* akimotoite (MgSiO3) (R-3), -1.5% biaxial strain in the (0001) plane: MACE-MPA-0 (machine-learned potential) volume 8.8 Å³ per atom [experiment: unstrained MgSiO3 (R-3): volume 8.75 Å³/atom (diffraction)]
* tetragonal ordered Sn0.25Ge0.25Si0.5P (I-4): AM05 (remark: doubtful: it includes the strain energy of another functional's geometry) energy of formation 0.07 eV per atom